First-principles data

[r²SCAN+rVV10] Ag8Ni [I4/mmm], +3% isotropic strain within the (001) plane: atomic volume = 16.3 Å³/atom
[DFT (PBEsol)] In6PAs5 [C222], +2% isotropic strain within the (100) plane: strain energy = 4.533 meV per atom, mean in-plane stress σ∥ (positive = tensile) = 1.425 GPa
[mBEEF] UPtSn [P-62m], under uniaxial strain of +1.5% in the [1-100] direction: net magnetization = 0.98 μB/atom
[BLYP] SiSe2 [P6322]: atomic volume = 38.1 Å³/atom; vs measured: SiSe2 (Ibam): volume 28.25 Å³/atom (diffraction)
[r2SCAN meta-GGA] wurtzite InN [P63mc], under +2.25% shear between [1-100] and [11-20]: mean distance to the closest neighbouring atom = 2.160 Å, distance from indium to the closest atom in its first coordination shell = 2.160 Å, maximum first-shell In–neighbour separation r_max = 2.171 Å
[DFT (PBEsol)] AgCu2S2O10 [C2/m], at 7.5 GPa: calculated energy band gap = 0.00 eV
[DFT (PBEsol)] Mg2Cd2ZnS5 [Imm2]: hole eff. mass (directional harmonic avg.) = 0.505 m₀, GH = 19.85 GPa, E_VRH = 53.90 GPa, median optical transition energy = 6.114 eV, νH = 0.358
[PET-OMAD-S (machine-learned potential)] Si5Ge6C [Pm], at 1.5 GPa: atomic volume = 19.1 Å³/atom
[DFT-LDA] CoCu3 [Cmmm] (remark: doubtful): MAE per atom (> 0 for easy axis) = 0.064 meV per atom, magnetocrystalline anisotropy constant K (K > 0 for an easy axis) = 0.963 MJ/m³
[MACE-MPA-0 (machine-learned potential)] Fe5Co2 [C2/m]: formation energy = -0.02 eV per atom
[DFT (PBEsol)] Zr2PtNiSi4 [Pm]: density of states N(E) averaged over approximately EF ± 0.2 eV = 0.536 states/eV per atom
[HSE06 hybrid DFT] Pd8SbP2 [C2/m], +1.5% isotropic strain within the (100) plane: calculated energy band gap = 0.00 eV